Computed values

Task: estimate the PBEsol result for Co3Pt2Ni3 in P-4m2 (+2% biaxial strain in the (001) plane).
Answer: electronic density of states near the Fermi level (within about 0.2 eV) 1.239 states/eV per atom, spin polarisation of the electronic states near the Fermi level -65.48 %, largest single-site spin moment (m_max) 1.799 μB, ΔE vs. the undeformed cell 8.040 meV per atom and direction-averaged in-plane stress σip (positive for tension) 5.525 GPa

Task: estimate the PBE result for Ti2Si3C5 in R3m (+3% biaxial strain in the (0001) plane, other dimensions held).
Answer: average nearest-neighbour interatomic distance 1.962 Å, minimum first-shell distance around C 1.914 Å and maximum first-shell C–neighbour separation r_max 2.107 Å

Q: What does r²SCAN give for TmCrTeO6 in P-31c (remark: 4f levels left out)?
A: The computed lowest unoccupied minus highest occupied band energy on the Brillouin-zone sampling grid (can exceed the band gap, 0 if smaller than 0.1 eV) is 2.43 eV.

Q: What does PBE give for SnWO5 in Pmc2_1 (+0.8% biaxial strain in the (100) plane)?
A: The unit-cell parameter a is 3.771 Å, the b lattice parameter is 6.254 Å, the c lattice constant is 10.93 Å, the theoretical density is 4.931 g/cm³, the average nearest-neighbour interatomic distance is 1.886 Å and the minimum first-shell distance around W is 1.810 Å.

Q: What does PBEsol give for TiTaSi4 in F222 (+4.5% uniaxial strain along [100])?
A: The electronic density of states near the Fermi level (within about 0.2 eV) is 0.256 states/eV per atom, the ΔE vs. the undeformed cell is 28.55 meV per atom and the uniaxial stress σ (positive in tension) is 13.72 GPa.

Q: What does HSE06@PBE give for Li2PbMgP2O8 in P-3 (+1.6% uniaxial strain along [11-20], other dimensions held)?
A: The computed minimum direct energy gap is 6.357 eV.

Q: What does PBE give for Co7Si4 in P-6m2?
A: The theoretical density is 6.994 g/cm³, the average nearest-neighbour interatomic distance is 2.290 Å, the unit-cell parameter a is 3.846 Å, the c lattice constant is 9.731 Å and the d_avg (Co site to first-shell neighbours) is 2.486 Å.

In the lab, ScAlO3 (Pnma) shows a volume of 9.30 Å³/atom (diffraction).
Q: What does PBEsol give for scandium aluminate in I4/mcm?
A: The volume is 9.3 Å³/atom.